Calculated properties

Mn<sub>6</sub>O<sub>11</sub>F (C2)
functional: r²SCAN+U
volume: 9.5 Å³ per atom

SrFe<sub>12</sub>B<sub>6</sub> (R-3m)
functional: DFT (r2SCAN)
volume: 10.8 Å³ per atom

BaSrTiSe<sub>4</sub> (P2<sub>1</sub>/m)
functional: r²SCAN+rVV10
volume: 29.9 Å³ per atom

ThV2Al20 (Fd-3m)
functional: DFT (r2SCAN)
volume: 16.4 Å³ per atom

Rb<sub>3</sub>NaTh<sub>2</sub>Te<sub>6</sub> (C2/m)
functional: r²SCAN+rVV10
volume: 39.4 Å³ per atom

CoRhSb6 (C2/m)
functional: DFT (r2SCAN)
volume: 24.2 Å³ per atom

CoNbSe<sub>4</sub> (Pmn2<sub>1</sub>)
functional: r²SCAN+rVV10
volume: 20.7 Å³ per atom

Nb<sub>5</sub>H<sub>4</sub> (I4/m)
functional: DFT (r2SCAN)
volume: 11.3 Å³ per atom

BaCeInBr<sub>6</sub> (P-31c)
functional: r²SCAN+U
volume: 41.5 Å³ per atom

calcium carbonate (CaCO<sub>3</sub>) (Ama2)
functional: DFT (r2SCAN)
volume: 12.2 Å³ per atom
lab value: volume = 12.22 Å³/atom (diffraction)

CsPa(PO<sub>4</sub>)<sub>2</sub> (P-3)
functional: DFT (r2SCAN)
volume: 18.6 Å³ per atom

CsPuCl<sub>6</sub> (C2/m)
functional: r²SCAN+rVV10
volume: 33.5 Å³ per atom

Ti<sub>2</sub>FeGa (P4/mmm)
functional: DFT (r2SCAN)
volume: 14.6 Å³ per atom

VNi<sub>4</sub>Pd<sub>2</sub> (P1)
functional: DFT (r2SCAN)
volume: 12.1 Å³ per atom

Cs<sub>4</sub>PdGe<sub>2</sub>O<sub>7</sub> (P-1)
functional: DFT (r2SCAN)
volume: 22.4 Å³ per atom

TlAgTeF<sub>6</sub> (P3)
functional: DFT (r2SCAN)
volume: 17.1 Å³ per atom

V2(PO4)(P2O7) (P-1)
functional: r²SCAN+U
volume: 12.3 Å³ per atom

TlS (R-3m)
functional: r²SCAN+rVV10
volume: 24.7 Å³ per atom
lab value: TlS (I4/mcm): volume = 25.76 Å³/atom (diffraction)

LaPtAuSn<sub>2</sub> (P4/nmm)
functional: DFT (r2SCAN)
volume: 23.4 Å³ per atom

Sc<sub>3</sub>Zr<sub>2</sub>Sb<sub>3</sub> (P6<sub>3</sub>/mcm)
functional: DFT (r2SCAN)
volume: 22.9 Å³ per atom

K<sub>3</sub>BiPu<sub>2</sub>O<sub>9</sub> (C2)
functional: r²SCAN+U
volume: 16.3 Å³ per atom

Sr<sub>2</sub>MgZn<sub>2</sub> (Immm)
functional: DFT (r2SCAN)
volume: 28.9 Å³ per atom

CaMg<sub>2</sub>Se<sub>3</sub> (Immm)
functional: DFT (r2SCAN)
volume: 22.4 Å³ per atom

TlSn<sub>2</sub>MoF<sub>8</sub> (P-1)
functional: r²SCAN+U
volume: 17.0 Å³ per atom